Computed values

compound  symmetry  case  method  remark  result  observed
Al₂Pd  Fm-3m  -  optPBE-vdW  without LO-TO splitting  highest Γ-point phonon frequency 265 cm^-1  -
MoW₂V₂Ta  Amm2  -  GAM  -  atomic volume 15.5 A^3/atom  -
AgSrO₂  P4/mmm  -  optPBE-vdW  -  bulk elastic modulus 94 GPa  -
V₂Te  P4/nmm  -  rVV10  without LO-TO splitting  highest Γ-point phonon frequency 298 cm^-1  -
SiS₂ (silicon disulfide)  Fdd2  -  GAM  -  atomic volume 25.9 A^3/atom  SiS2 (I-42d): volume = 21.34 Å³/atom (diffraction)
AlMnH₆  R-3  -  LDA  doubtful: it includes the strain energy of another functional's geometry  E_f 0.08 eV per atom  -
Sn₂HfGeO₈  Pmmm  -  PET-MAD-S 1.6 (machine-learned potential)  -  shear modulus (VRH average) 103.1 GPa; Hill-averaged Young's modulus 266.8 GPa; isotropic Poisson ratio (VRH) 0.294; speed of sound (longitudinal, polycrystalline) 6.921 km s⁻¹; aggregate shear-wave velocity V_S 3.741 km s⁻¹; θ_D from the mean sound velocity 549.5 K  -
NiAs-type scandium monotelluride  -  +3% [11-20] uniaxial strain  optB86b-vdW  doubtful  mean Fermi velocity ⟨v_F⟩ 2.633 10⁵ m/s  -
BiIn₂SbSe₄  P2/m  (001) biaxial strain, ε_∥ = +1.6%, ε_⊥ = 0  PBEsol  -  mean biaxial stress (tension positive) 1.633 GPa  -
Pt₂PdV  P4/mmm  -  r²SCAN  -  net magnetic moment μ 0.33 μB/atom  -
ScPt2Zn3  P6/mmm  +1% biaxial strain in the (0001) plane  HSE06  -  calculated bandgap energy 0.00 eV  -
Mg₄CsPAs₂  P4/mmm  -  r²SCAN  -  a 4.434 Å; cell parameter along the c axis 10.73 Å; ρ 3.236 g/cc; average nearest-neighbor distance 2.781 Å; min. Cs–1NN distance 3.944 Å; longest Cs bond length in the first coordination shell 4.434 Å  -
Cs2Al2P2S  C2/m  +2% biaxial strain in the (001) plane  PBEsol+D3(BJ)  -  atomic volume 26.6 A^3/atom  -
NiCo₃Fe₂  C2/m  -  PBEsol  -  mean distance between the cobalt site and the 12 closest atoms 2.474 Å  -
Al₃GaScAs₅  Imm2  -  SevenNet-0 (machine-learned potential)  -  minimum optical phonon frequency ω_min at the Γ point (imaginary modes negative) 42.97 cm^-1  -
Pd4Pt2Ge3  Amm2  -  PET-OMat-S (machine-learned potential)  -  shear modulus (VRH average) 35.81 GPa; Hill-averaged Young's modulus 99.98 GPa; highest Gamma-point phonon wavenumber of the calculated cell 232.0 cm^-1; isotropic Poisson ratio (VRH) 0.396; speed of sound (longitudinal, polycrystalline) 4.131 km s⁻¹; aggregate shear-wave velocity V_S 1.715 km s⁻¹  -